DFT results

MACE-MPA-0+D3(BJ) (machine-learned potential) predicts that hexagonal CaCdOSe (space group #186) has a formation energy from the elements of -1.77 eV per atom.
DFT-PBEsol predicts that monoclinic Na₅H₃F₂ (space group #12) has a formation energy from the elements of -1.20 eV per atom.
hybrid DFT (HSE06) gives monoclinic LaYSc₂Au₄Si₄ (space group #12) a formation energy from the elements of -0.83 eV per atom.
rMS-RPBEl predicts that tetragonal NbW₅Ta₂ (space group #139) has a formation energy from the elements of -0.09 eV per atom.
PET-OMat-S (machine-learned potential) predicts that monoclinic AgPbInS₃ (space group #8) has a formation energy from the elements of -0.41 eV per atom.
hybrid DFT (HSE06) gives tetragonal La₃FeSb (space group #99) a formation energy from the elements of -0.28 eV per atom.
DFT-PBEsol predicts that hexagonal LaAuAl (space group #189) has a formation energy from the elements of -0.74 eV per atom.
DFT-PBEsol predicts that tetragonal Cs₂NaTaTe₄ (space group #121) has a formation energy from the elements of -0.71 eV per atom.
WC predicts that tetragonal Mo₇Rh (space group #123) (remark: doubtful: it includes the strain energy of another functional's geometry) has a formation energy from the elements of 0.07 eV per atom.
hybrid DFT (HSE06) gives trigonal Ru₂CuAl₆ (space group #164) a formation energy from the elements of -0.33 eV per atom.
hybrid DFT (HSE06) predicts that orthorhombic VMo (space group #74) has a formation energy from the elements of -0.15 eV per atom.
DFT-PBEsol predicts that tetragonal sodium yttrium tetrafluoride (space group #123) has a formation energy from the elements of -3.72 eV per atom. As measured, NaYF4 (alloy, P-6) has a formation enthalpy of -3.992 eV/atom (298 K, oxide melt solution calorimetry).
r²SCAN+rVV10 gives rhombohedral PbGe₈C (space group #160) a formation energy from the elements of 0.39 eV per atom.
DFT (r2SCAN) predicts that orthorhombic SrAu₂AlSn (space group #44) has a formation energy from the elements of -0.60 eV per atom.
DFT-PBEsol predicts that rhombohedral LaYGeSe (space group #160) has a formation energy from the elements of -1.44 eV per atom.
hybrid DFT (HSE06) gives monoclinic La₆AsP₂Sb₃ (space group #12) a formation energy from the elements of -1.64 eV per atom.
HSE06+D3(BJ) gives WVS3Se (space group P3m1) a formation energy from the elements of -0.98 eV per atom.
DFT-PBEsol predicts that InAl2GaAsSb3 (space group Pm) has a formation energy from the elements of -0.14 eV per atom.
SG4 gives trigonal In₂AlP₂As (space group #164) a formation energy from the elements of -0.12 eV per atom.
rev-vdW-DF2 gives tetragonal SrGaSn₃ (space group #107) (remark: doubtful: this method may have relaxed the cell to another structure than the given one) a formation energy from the elements of -0.27 eV per atom.
optB88-vdW predicts that NbSiSb (space group P4/nmm) has a formation energy from the elements of -0.28 eV per atom.
hybrid DFT (HSE06) gives tetragonal MoCuNi₂ (space group #119) a formation energy from the elements of 0.29 eV per atom.
hybrid DFT (HSE06) predicts that rhombohedral PbSnSSe (space group #166) has a formation energy from the elements of -0.47 eV per atom.
DFT (r2SCAN) predicts that Bi2Sn2O7 (space group C2/m) has a formation energy from the elements of -1.42 eV per atom.
DFT (LDA) predicts that SrPbHf2S5O (space group Imm2) (remark: doubtful: it includes the strain energy of another functional's geometry) has a formation energy from the elements of -1.82 eV per atom.
r²SCAN+D3(BJ)-ATM gives YNbO4 (space group P2/c) a formation energy from the elements of -3.49 eV per atom.
RPA@r²SCAN gives tetragonal Ta₂VNi (space group #123) a formation energy from the elements of -0.06 eV per atom.
revTPSS predicts that BaMnGa2Ge (space group P4/mmm) (remark: doubtful: it includes the strain energy of another functional's geometry) has a formation energy from the elements of -0.38 eV per atom.
r²SCAN+D3(BJ)-ATM gives orthorhombic HgZn₃SeTe₃ (space group #25) a formation energy from the elements of -0.49 eV per atom.
r²SCAN+rVV10 predicts that rhombohedral aluminium monoxycarbide (space group #166) (remark: doubtful: it includes the strain energy of another functional's geometry) has a formation energy from the elements of -1.51 eV per atom.
optB86b-vdW predicts that rhombohedral Y₂ScAlO₆ (space group #148) (remark: doubtful: it includes the strain energy of another functional's geometry) has a formation energy from the elements of -3.66 eV per atom.
DFT-PBEsol gives monoclinic KO₂F₂ (space group #12) a formation energy from the elements of -1.11 eV per atom.